Calculated properties

compound & symmetry & case & functional & remark & result & experiment \\
\hline
ZrSSe & - & freestanding sheet & DFT-PBE & doubtful & CBM depth below vacuum 5.10 eV & - \\
Pb$_{3}$CdO$_{4}$ & P4mm & - & PBE+D3 & doubtful: it includes the strain energy of another functional's geometry & E$_{f}$ -0.95 eV/atom & - \\
PtZrS$_{2}$Te$_{2}$ & - & freestanding sheet & DFT-r2SCAN & doubtful & electron work function 4.47 eV & - \\
ordered MnS$_{0.5}$Se$_{0.5}$ & P4mm & - & rev-vdW-DF2 & - & V/N 17.4 Å^3/atom & - \\
ordered Sc$_{0.6}$In$_{0.4}$N & I4/mmm & biaxially strained by +1% in the (001) plane & PET-MAD-S 1.6 (machine-learned potential) & - & strain-induced change in total energy 2.542 meV per atom; half-trace of the in-plane stress tensor (compression negative) 3.358 GPa & - \\
Si5GeN8 & Pm & - & GLLB-SC & - & direction-averaged hole mass m$_{h}$ (harmonic mean) 1.172 m₀ & - \\
Ni$_{6}$CoMn & R-3m & 8 GPa & DFT-PBEsol & - & electronic density of states near the Fermi level (within about 0.2 eV) 1.348 states/eV per atom; spin polarisation near the Fermi level -26.53 %; maximum spin magnetic moment on a single atom 2.983 μ_B & - \\
Ge$_{3}$Si$_{2}$C$_{7}$ & Cm & biaxially strained by -1.2% in the (100) plane & DFT-PBE & - & V/N 10.9 Å^3/atom & - \\
In$_{7}$P$_{5}$As$_{2}$ & C2 & 52% unlike-species pairs, C2 ordering & DFT-PBEsol & - & V/N 26.2 Å^3/atom & - \\
NbTaK$_{2}$O$_{6}$ & P4mm & biaxially strained by +1.6% in the (001) plane & DFT-PBE & - & strain-induced change in total energy 7.207 meV per atom; half-trace of the in-plane stress tensor (compression negative) 5.610 GPa & - \\
layered hexagonal AlN & - & biaxially strained by +1.5% in the (10-10) plane & HSE06@PBE & - & calculated minimum direct band gap 4.328 eV & AlN (F-43m): smallest direct gap 5.93 eV (film, spectroscopic ellipsometry) \\
PtW & P4/nmm & - & PET-OMat-S (machine-learned potential) & - & E$_{f}$ -0.20 eV/atom & - \\
ScInO$_{3}$ & R3c & - & DFT (LDA) & without LO-TO splitting & highest-frequency Γ mode without LO–TO splitting 645 cm^-1 & - \\
wurtzite GaP & P63mc & - & PBEsol+D3(BJ) & - & Hill shear modulus 51.21 GPa; Young's modulus (Voigt–Reuss–Hill average) 128.2 GPa; single-crystal elastic constant C11 162.4 GPa; single-crystal elastic constant C12 56.36 GPa; single-crystal elastic constant C13 37.64 GPa & GaP (F-43m): shear modulus 56.5 GPa, Young's modulus 140 GPa \\
ZrHfCN & P4/mmm & - & revTPSS & - & electronic density of states near the Fermi level (within about 0.2 eV) 0.230 states/eV per atom; Fermi-surface average of v$_{F}$ 8.658 10⁵ m/s & - \\
Ge$_{5}$HfN$_{8}$ & Pm & - & DFT-PBE & - & conduction-band effective mass 0.23 m₀ & - \\
MgZnF4 & Cmmm & - & DFT-PBE & - & V/N 11.8 Å^3/atom & - \\
ordered GeS$_{0.5}$Se$_{0.5}$ & P2$_{1}$/m & shear strain of +3% between the [100] and [010] directions & HSE06@PBE & doubtful: the step to a band edge, which was taken from another method's bands, may not hold here & calculated minimum direct band gap 1.635 eV & unstrained GeS0.5Se0.5 (alloy, Pnma): smallest direct gap 1.38 eV (polarised absorption and photoreflectance) \\
cubic MoCaO$_{3}$ & - & at the lattice parameters of SrMoO$_{3}$ & DFT-PBEsol & without LO-TO splitting & highest-frequency Γ mode without LO–TO splitting 630 cm^-1 & - \\
Si$_{3}$C & P-4m2 & - & GFN1-xTB (tight binding) & - & V/N 16.0 Å^3/atom & - \\
ordered Sn$_{0.5}$Si$_{0.5}$O$_{2}$ & P2$_{1}$ & - & SevenNet-l3i5 (machine-learned potential) & - & E$_{f}$ -2.02 eV/atom & - \\
bcc Al & - & - & DFT (LDA) & doubtful: the cell is unstable against strain in DFT & single-crystal elastic constant C11 50.12 GPa; single-crystal elastic constant C12 85.39 GPa; single-crystal elastic constant C44 43.46 GPa & - \\
NiCoSi$_{4}$ & R-3m & uniaxially strained by -1.5% along [0001] & PW91 & - & V/N 13.1 Å^3/atom & - \\
FeAuNa$_{4}$O$_{5}$ & Cmcm & - & PBE+U & - & E$_{f}$ -1.54 eV/atom & - \\
SiZrO$_{4}$ & P-4m2 & - & DFT-PBE & - & theoretical density 4.800 g/cm^3; ⟨d$_{NN}$⟩ 1.884 Å; a-axis lattice constant 3.333 Å; unit cell dimension c 5.710 Å; ⟨d⟩ from the Si site to its 4 NNs 1.813 Å & SiZrO4 (zircon, I41/amd): density 4.69 g/cm³ (298 K) \\
VGaCu$_{2}$Se$_{4}$ & I-4 & - & DFT-PBE & - & conduction-band effective mass 1.42 m₀ & - \\
GaB$_{3}$N$_{2}$P$_{2}$ & Pmm2 & - & PBE+D3(BJ) & doubtful & b lattice parameter 6.701 Å & - \\
SnZnO$_{2}$ & P2$_{1}$/m & - & rev-vdW-DF2 & - & theoretical density 5.823 g/cm^3; ⟨d$_{NN}$⟩ 2.046 Å; a-axis lattice constant 4.858 Å; b lattice parameter 3.488 Å; unit cell dimension c 7.408 Å; β (conventional cell) 101.0 degrees & - \\
Y2AlN3 & Immm & - & CHGNet 0.3.0 (machine-learned potential) & - & V/N 12.9 Å^3/atom & - \\
SnSi3O8 & P2/m & +0.75% uniaxial strain along [001] & DFT-PBEsol & - & lowest optical phonon frequency at Γ (imaginary shown as negative) 173.2 cm^-1; one-third of the trace of the high-frequency dielectric tensor 3.788; zero-frequency electronic refractive index (directional average) 1.946 & - \\
PbCsBr$_{3}$ & Amm2 & - & PET-MAD-S 1.6 (machine-learned potential) & - & energy difference ΔE with respect to the I4/mcm phase 1.08 meV per atom & - \\
NiPdSi$_{2}$ & P2$_{1}$/m & - & PET-OMat-S (machine-learned potential) & - & V/N 13.6 Å^3/atom & - \\